crystal  space group  case  theory  remark  result  experiment
tetragonal CaPbAl$_4$Te$_8$  P422  -  PBEsol  -  electron effective mass 0.25 m0  -
orthorhombic RuCu$_2$Al$_6$  Cmcm  -  PBE  doubtful: it includes the strain energy of another functional's geometry  E$_f$ -0.2 eV per atom  -
ScPb2NbO6  Pmm2  -3% biaxial strain in the (010) plane  PBEsol  -  m$_h$* (harmonic average over directions) 0.462 m0; strain energy 20.28 meV atom⁻¹; direction-averaged in-plane stress σ$_{ip}$ (positive for tension) -8.256 GPa  -
trigonal Ge$_2$C  P3m1  -  revPBE  -  cell volume per atom 16 Å^3/atom  -
Zn3S2Se  Imm2  -3% biaxial strain in the (010) plane, other dimensions held  revPBE  -  strain energy 19.17 meV atom⁻¹; direction-averaged in-plane stress σ$_{ip}$ (positive for tension) -5.041 GPa  -
tetragonal MgLaScO$_4$  I4mm  -  SCAN  -  cell volume per atom 12 Å^3/atom  -
hcp Cu  -  under biaxial strain of +2% in the (11$\bar{2}$0) plane  PBEsol  -  wavenumber of the lowest-lying optical phonon at the Brillouin zone centre (negative if imaginary) 96.03 cm⁻¹  -
rhombohedral Pb$_2$ZrHfO$_6$  R3m  -  MACE-MPA-0 (machine-learned potential)  -  cell volume per atom 15 Å^3/atom  -
monoclinic Cu$_2$In$_2$S$_3$Se  C2  -  PBE+D4+U  -  cell volume per atom 22 Å^3/atom  -
CuPt-ordered InGaAs$_2$  -  -  PBE  -  cell volume per atom 27 Å^3/atom  -
tetragonal BaZrO$_3$  I4/mcm  uniaxial strain ∥ [001]: -1.5%, transverse dimensions constant  SevenNet-0 (machine-learned potential)  -  strain energy 3.250 meV atom⁻¹; uniaxial tensile stress (negative in compression) -4.648 GPa  -
tetragonal Cs$_2$HgGeBr$_6$  P4/mmm  under biaxial strain of -2% in the (001) plane  PBEsol  -  calculated E$_g$ 0.0 eV  -
rhombohedral In$_3$AlO$_6$  R3  under biaxial strain of +1.5% in the (11$\bar{2}$0) plane  PBEsol  -  electron effective mass 0.20 m0  -
trigonal IrCo$_2$Ni  P3m1  uniaxial strain ∥ [1$\bar{1}$00]: +1%, transverse dimensions constant  PBE  -  net magnetic moment μ 1.1 μB/atom  -
4H-SiC  -  under biaxial strain of -1.2% in the (0001) plane  PBE  -  calculated E$_g$ 2.1 eV  unstrained SiC (4H, P63mc): band gap 3.26 eV (indirect)
tetragonal Sc$_2$InN$_3$  P4/mmm  +4.5% [001] uniaxial strain  PBEsol  without LO-TO splitting  highest Γ-point phonon frequency 559 cm⁻¹  -
monoclinic WTeMoO$_9$  P2/m  -  PBEsol  -  crystal density 5.149 g/cm³; mean distance to the closest neighbouring atom 1.896 Å; lattice constant a 7.341 Å; lattice parameter b 3.799 Å; c 7.344 Å; β (conventional cell) 119.7 deg  -
anti-ThCr2Si2-type Er$_2$BiO$_2$  -  pressurized to 12 GPa  PBEsol  -  calculated E$_g$ 0.0 eV  -
tetragonal YScInN$_3$  I4mm  under biaxial strain of +1.5% in the (110) plane  PBE  -  cell volume per atom 13 Å^3/atom  -
orthorhombic SnSrZr$_2$O$_6$  Amm2  -  MACE-MPA-0 (machine-learned potential)  -  wavenumber of the lowest-lying optical phonon at the Brillouin zone centre (negative if imaginary) -97.92 cm⁻¹  -
TlIn3SbBi3  Amm2  +1.5% biaxial strain in the (001) plane  PBE  -  longest Sb bond length in the first coordination shell 3.920 Å; out-of-plane strain normal to (001) -2.026 %  -
orthorhombic Ga$_2$B$_3$P$_5$  Imm2  -1.2% [001] uniaxial strain  PBEsol  -  calculated direct gap E$_g$,dir 0.552 eV  -
cubic CsK$_3$Cl$_4$  Pm$\bar{3}$m  under biaxial strain of -0.8% in the (001) plane  HSE06  -  calculated E$_g$ 5.8 eV  -
monoclinic SnPO$_3$  C2/m  -  rev-vdW-DF2  -  electron effective mass 0.54 m0  -
cubic La$_3$GdPt$_4$Bi$_4$  P$\bar{4}$3m  -0.75% [001] uniaxial strain  MACE-MPA-0 (machine-learned potential)  -  strain energy 0.486 meV atom⁻¹; uniaxial tensile stress (negative in compression) -0.758 GPa  -
orthorhombic Zr$_2$CSi  Pmmn  -  LAK  -  calculated E$_g$ 0.0 eV  -
sphene (CaTiSiO$_5$)  C2/c  under biaxial strain of +4.5% in the (100) plane  PBE0  -  calculated direct gap E$_g$,dir 5.229 eV  -
WMo  R-3m  at 9 GPa  WC  -  calculated E$_g$ 0.0 eV  -
trigonal In$_3$NPAs  P3m1  -  PBEsol  -  cell volume per atom 23 Å^3/atom  -
trigonal CaBe$_2$As$_2$  P$\bar{3}$m1  -  r²SCAN  -  lattice constant a 3.879 Å; c 6.799 Å; crystal density 3.898 g/cm³; mean distance to the closest neighbouring atom 2.452 Å; shortest Ca–X distance (X in the first shell) 2.943 Å; longest Ca bond length in the first coordination shell 2.943 Å  a = 3.876 Å (Guinier powder X-ray diffraction)
Ga3PAsSb  P3m1  +1.5% biaxial strain in the (0001) plane  LDA  -  N(E) within ~0.2 eV of E$_F$ 0.032 states/eV per atom; strain energy 4.954 meV atom⁻¹; direction-averaged in-plane stress σ$_{ip}$ (positive for tension) 2.204 GPa  -
orthorhombic WTiSi$_2$  Imm2  -0.5% [001] uniaxial strain  PBEsol  -  lattice constant a 3.089 Å; lattice parameter b 7.853 Å; c 4.745 Å; crystal density 8.305 g/cm³; mean distance to the closest neighbouring atom 2.566 Å; shortest W–X distance (X in the first shell) 2.563 Å  -